Calculated properties

Task: estimate the GGA-PBEsol result for Pt3Ag5Ta (space group Imm2).
Answer: V/N 16 Å³ per atom

Q: What does MACE-MPA-0 (machine-learned potential) give for AlGaInMn3 (space group Pm) (remark: doubtful: it relaxed to a cell whose proportions differ from the given one's by over 8%)?
A: The V/N is 15 Å³ per atom.

Task: estimate the r2SCAN meta-GGA result for ordered PbSbO2I0.5Cl0.5 (space group Amm2).
Answer: V/N 21 Å³ per atom

Task: estimate the HSE06 hybrid DFT result for Al10Co4TiTa (space group C2/m).
Answer: V/N 14 Å³ per atom

Task: estimate the r²SCAN+SOC result for CuPt4 (space group I4/m).
Answer: V/N 15 Å³ per atom

Task: estimate the HSE06 hybrid DFT result for HfTe3Se (space group Ama2).
Answer: V/N 30 Å³ per atom

Q: What does GGA-PBEsol give for Sr2Zn3As2O2 (space group I4/mmm)?
A: The V/N is 17 Å³ per atom.

Q: What does PET-MAD-S 1.6 (machine-learned potential) give for GaB2As2Sb (space group Imm2)?
A: The V/N is 18 Å³ per atom.

Q: What does GGA-PBEsol give for Cu2NiPt (space group P4mm)?
A: The V/N is 12 Å³ per atom.

Task: estimate the MACE-MPA-0 (machine-learned potential) result for Ir2Cu2Ag2Ni (space group Cm).
Answer: V/N 14 Å³ per atom

Task: estimate the PET-OMat-S (machine-learned potential) result for FeRe (space group Pmma).
Answer: V/N 13 Å³ per atom

Task: estimate the r²SCAN+rVV10 result for Sn2MnZr6 (space group P-62m).
Answer: V/N 21 Å³ per atom

Q: What does GGA-PBEsol give for AuRhP2O8 (space group C2/m)?
A: The V/N is 12 Å³ per atom.

Q: What does MACE-MPA-0+D3(BJ) (machine-learned potential) give for cadmium iodide (space group P-3m1)?
A: The V/N is 35 Å³ per atom.
When it is measured, the volume is 35.47 Å³/atom (diffraction).

Task: estimate the GGA-PBEsol result for ordered In0.2Ga0.6Al0.2P (space group Cm).
Answer: V/N 21 Å³ per atom

Q: What does GGA-PBEsol give for ordered In0.4Al0.6P0.8Sb0.2 (space group Cm)?
A: The V/N is 24 Å³ per atom.

Task: estimate the DFT-LDA result for In2Cs2As2O (space group C2/m).
Answer: V/N 28 Å³ per atom

Task: estimate the PET-OMat-S+D3(BJ) (machine-learned potential) result for KGdTe4 (space group P4/nbm).
Answer: V/N 33 Å³ per atom
In the lab, KGdTe4 (P4/nbm) shows a volume of 33.85 Å³/atom (diffraction).

Q: What does GGA-PBEsol give for ordered HgSn0.5Ge0.5As0.5P1.5 (space group P1)?
A: The V/N is 24 Å³ per atom.

Task: estimate the HSE06 hybrid DFT result for ordered CaMgSi0.25Ge0.75 (space group I4mm).
Answer: V/N 24 Å³ per atom

Q: What does r2SCAN meta-GGA give for BiScS2 (space group C2/c)?
A: The V/N is 25 Å³ per atom.

Q: What does r²SCAN+rVV10 give for YCuSTe (space group P21/c)?
A: The V/N is 21 Å³ per atom.

Task: estimate the SevenNet-0 (machine-learned potential) result for GaCd2CuS4 (space group Cm).
Answer: V/N 23 Å³ per atom

Task: estimate the PET-OMAD-S (machine-learned potential) result for Ga2Ru2V3 (space group R-3m).
Answer: V/N 13 Å³ per atom